First-principles data

crystal, space group, system, theory, calculated bandgap energy [eV], expt.
GaAl2PAs2, Imm2, "(010) surface, 18.0 Å film", PBE+SOC, 1.01, -
Sc₃In₂GaN₆, C2/m, "(0 1 0) surface, 14.4 Å film", HSE06 hybrid DFT, 1.66, -
beta-InSe, P63/mmc, "sheet, 2 layers", HSE06@PBE, 1.72, bulk InSe (P63/mmc): band gap = 1.28 eV
LiBGeO₄, I4̄, "(1 0 0) surface, 9.0 Å film", HSE06 hybrid DFT, 5.21, -
4H-zinc selenide, -, -, HSE06@PBE, 2.34, "ZnSe (zincblende, F-43m): band gap = 2.67 eV"
ordered Ga₀.₅Al₀.₅As, P3m1, "(112̄0) surface, 8.0 Å film", HSE06@PBE, 2.06, -
ordered In₀.₅Al₀.₂₅Ga₀.₂₅P₀.₇₅As₀.₂₅, Pmm2, -, HSE06 hybrid DFT, 1.65, -
1T-platinum diselenide, -, "nanosheet, 2 layers", optB88-vdW, 0.19, "PtSe2 (layered 1T, P-3m1): band gap = 1.8 eV (monolayer, scanning tunneling spectroscopy)"
Ga3Se2S, Cm, "sheet, 2 layers", PBE+D3(BJ), 1.65, -
NaLi3C2O6, C2/m, -, HSE06@PBE, 6.18, -
magnesium orthostannate (Mg₂SnO₄), Pbam, "(0 1 0) surface, 14.7 Å film", PBE0@PBE, 5.42, -
TiMoGe₂, P6̄m2, -, r2SCAN meta-GGA, 0.00, -
rock-salt rubidium fluoride, Fm3̄m, -, SCAN, 6.34, band gap = 10.3 eV (NaCl structure)
CuSnO₂, P4mm, "nanosheet, 1 layer", LDA+U, 0.00, -
ScPdSb, -, "(110) film, about 9 Å thick (on the ordered crystal's own axes), with Cd for the outermost Sb", GGA-PBE, 0.00, -
ZnCd₄HgS₆, Pm, -, rev-vdW-DF2, 0.62, -
rock-salt scandium monocarbide, -, "(0 0 1) surface, 13.9 Å film", GGA-PBEsol, 0.00, "bulk ScC (Fm-3m): band gap = 0 eV (a metal, no gap)"
hafnium silicate (HfSiO₄), Cmmm, -, HSEsol, 3.46, HfSiO4 (amorphous): band gap = 6.0 eV
tetragonal zirconium oxysulfide, P4/nmm, -, DFT-LDA, 0.90, -
SrLaGe₄, P6/mmm, -, revPBE, 0.00, -
HfSnO4, P21/m, "(010) surface, 3.5 Å film", PBE0@PBE, 5.22, -
Cs₄CdAsP, R3m, "(112̄0) surface, 6.2 Å film", HSE06@PBE, 0.91, -
ScGaAl2P4, P1, -, DFT-LDA, 1.47, -
Mg₃SSeTe, Imm2, -, HSE06 hybrid DFT, 2.83, -